Computed values

Calculations on Ba2AlTaO6 in P4/mmm with PBE yield a formation energy from the elements of -2.93 eV/atom.
Calculations on BaCr2Ta2O9 in Cmc21 with PBE+U yield a formation energy from the elements of -2.92 eV/atom.
With PBEsol, we obtain for tetragonal SbS2F in P4_2/mmc a formation energy from the elements of -0.18 eV/atom.
With LDA, we obtain for orthorhombic Zn3SSeTe in Imm2 a formation energy from the elements of -0.53 eV/atom.
Calculations on BaSrRu2O6 in Amm2 with PW91 (remark: doubtful: it includes the strain energy of another functional's geometry) yield a formation energy from the elements of -1.73 eV/atom.
Calculations on cubic PtMg2 in Fm-3m with optB88-vdW yield a formation energy from the elements of -0.73 eV/atom. Experimentally, PtMg2 (I4/mcm) has a formation enthalpy of -195.6 kJ/mol (powder, 298 K, solution calorimetry in tin).
Calculations on ZnTe with WC yield a formation energy from the elements of -0.26 eV/atom. Measurements on ZnTe (F-43m) find a formation enthalpy of -117.6 kJ/mol, or -0.6094 eV/atom.
With PBE, we obtain for La3ScO6 in P3m1 a formation energy from the elements of -3.37 eV/atom.
Calculations on hexagonal Gd2Mn12As7 in P-6 with PBE+U yield a formation energy from the elements of -0.36 eV/atom.
With PBEsol, we obtain for a sheet of Nb2W2S4Te3Se a formation energy from the elements of -0.64 eV/atom.
With PBE, we obtain for monoclinic La4Co2InGe4 in C2/m a formation energy from the elements of -0.67 eV/atom.
With r²SCAN, we obtain for tetragonal LaS2 in P4/nmm (remark: doubtful: it includes the strain energy of another functional's geometry) a formation energy from the elements of -2.05 eV/atom. Measurements on LaS2 (phase not stated) find a formation enthalpy of -2.144 eV/atom (298 K).
With r²SCAN, we obtain for HfZrTi2O8 in P2 (remark: doubtful: it includes the strain energy of another functional's geometry) a formation energy from the elements of -3.56 eV/atom.
Calculations on rock salt TiC in Fm-3m with rSCAN yield a formation energy from the elements of -1.03 eV/atom. In experiments on it, the formation enthalpy is -43.9 kcal/mol, or -0.952 eV/atom (B1, 298 K).
With PBE, we obtain for tetragonal Cs3NbO8 in I-42m a formation energy from the elements of -1.42 eV/atom.
With PBE, we obtain for cubic Ca2ZrFeO6 in Fm-3m a formation energy from the elements of -2.55 eV/atom.
With PET-MAD-S 1.6 (machine-learned potential), we obtain for tetragonal In2Te5 in I4/m a formation energy from the elements of -0.34 eV/atom. As measured, In2Te5 (phase not stated) has a formation enthalpy of -0.2596 eV/atom (298.15 K).
Calculations on ferroelectric orthorhombic HfO2 with LDA (remark: doubtful: it includes the strain energy of another functional's geometry) yield a formation energy from the elements of -3.96 eV/atom. As measured, HfO2 (monoclinic, P21/c) has a formation enthalpy of -1144.7 kJ/mol (298 K).
Calculations on orthorhombic NaLaZr2O6 in Pmma (33% unlike-species pairs, Pmma ordering) with r²SCAN yield a formation energy from the elements of -3.54 eV/atom.
Calculations on orthorhombic SnTeO5 in Amm2 with SCAN (remark: doubtful: it includes the strain energy of another functional's geometry) yield a formation energy from the elements of -1.17 eV/atom.
With PBEsol, we obtain for cubic Li2AuGe in F-43m a formation energy from the elements of -0.51 eV/atom.
Calculations on tetragonal TiTaNbCo9 in P4mm with MACE-MPA-0 (machine-learned potential) yield a formation energy from the elements of -0.22 eV/atom.
Calculations on AuAg3 in P63/mmc with r²SCAN+D4 (remark: doubtful: it includes the strain energy of another functional's geometry) yield a formation energy from the elements of -0.05 eV/atom.
With r²SCAN, we obtain for MoC2 in P6222 a formation energy from the elements of 1.24 eV/atom.